{"compound": "delta′-NbN", "space_group": "P63/mmc", "system": "ε_biax = +1% in the (0001) plane", "method": "GGA-PBEsol", "average volume per atom [Å³ per atom]": 10.6, "experiment": "unstrained NbN (P63/mmc): volume 10.55 Å³/atom (diffraction)"}
{"compound": "Li", "space_group": "Im-3m", "system": "3 GPa", "method": "MEAM (force field)", "average volume per atom [Å³ per atom]": 17.9, "experiment": "Li (Im-3m) at ambient pressure: volume 21.61 Å³/atom (293 K, diffraction)"}
{"compound": "B2AsN", "space_group": "P-4m2", "method": "SCAN", "average volume per atom [Å³ per atom]": 9.5}
{"compound": "CSi3", "space_group": "P3m1", "method": "DFT-LDA", "average volume per atom [Å³ per atom]": 14.1}
{"compound": "TaRuRhTi", "space_group": "P4mm", "method": "WC", "average volume per atom [Å³ per atom]": 15.0}
{"compound": "hexagonal YSi2", "method": "PET-MAD-S 1.6 (machine-learned potential)", "average volume per atom [Å³ per atom]": 19.2, "experiment": "volume 17.53 Å³/atom (diffraction)"}
{"compound": "BN", "space_group": "F-43m", "system": "ε_[110] = -1%, uniaxial", "method": "SevenNet-0 (machine-learned potential)", "average volume per atom [Å³ per atom]": 5.9, "experiment": "unstrained BN (F-43m): volume 5.91 Å³/atom (diffraction)"}
{"compound": "zinc-blende GaP", "space_group": "F-43m", "method": "PBE+D3(BJ)", "average volume per atom [Å³ per atom]": 20.5, "experiment": "volume 20.24 Å³/atom (diffraction)"}